DFT results

α-PbO2-type stannic oxide by HSE06 hybrid DFT => theoretical VBM–CBM gap 3.13 eV [measured: SnO2 (Pbcn): band gap 3.74 eV (film, optical transmission)]
Bi2SI in R-3m by rev-vdW-DF2 => theoretical VBM–CBM gap 0.00 eV
barium zincate in P3_121 by HSE06 hybrid DFT => theoretical VBM–CBM gap 3.98 eV
CsAg2PS4 in C2/c by DD-r²SCANH with spin-orbit coupling => theoretical VBM–CBM gap 3.30 eV
G-lanthanum disilicate in P2_1/c by r2SCAN meta-GGA => theoretical VBM–CBM gap 5.54 eV
CsNaO in P4/nmm by HSE06 hybrid DFT => theoretical VBM–CBM gap 2.57 eV
(CF4)(ClF) in Pm by rev-vdW-DF2 => theoretical VBM–CBM gap 2.42 eV
AsTeI in R3m by HSE06+D3 => theoretical VBM–CBM gap 1.34 eV
tetragonal LaOF in P4/nmm by HSE06 hybrid DFT => theoretical VBM–CBM gap 6.36 eV
NbCoP2 in P-6m2 by r2SCAN meta-GGA => theoretical VBM–CBM gap 0.00 eV
MgSbSe2I in C2/m by DD-r²SCANH with spin-orbit coupling => theoretical VBM–CBM gap 2.04 eV
K2OsNCl5 in Pnma by DD-r²SCANH with spin-orbit coupling => theoretical VBM–CBM gap 4.80 eV
CsInSiS4 in C2 by HSE06 hybrid DFT => theoretical VBM–CBM gap 4.15 eV
BaZnB2O5 in C2 by r²SCAN+rVV10 => theoretical VBM–CBM gap 4.15 eV
Cs2PbSnF6 in R3 by HSE06 hybrid DFT => theoretical VBM–CBM gap 4.61 eV
KGeBrCl2 in Pna2_1 by r2SCAN meta-GGA => theoretical VBM–CBM gap 3.30 eV
ThCoAsN in P4/nmm by r2SCAN meta-GGA => theoretical VBM–CBM gap 0.00 eV
FrUNbO6 in P4_1 by r2SCAN meta-GGA => theoretical VBM–CBM gap 2.24 eV
YAgCr2O8 in I-4 by HSE06 hybrid DFT => theoretical VBM–CBM gap 2.47 eV
VNi3 in P6_3/mmc by r2SCAN meta-GGA => theoretical VBM–CBM gap 0.00 eV
cubic silver tantalate by r²SCAN+rVV10 => theoretical VBM–CBM gap 2.34 eV
ScMg6AlB4 in P-6m2 by GGA-PBEsol => theoretical VBM–CBM gap 0.00 eV
CsSeO2F in P21/m by r²SCAN+rVV10 => theoretical VBM–CBM gap 3.86 eV
Sr2UN3Cl in P6_3/mmc by HSE06 hybrid DFT => theoretical VBM–CBM gap 2.09 eV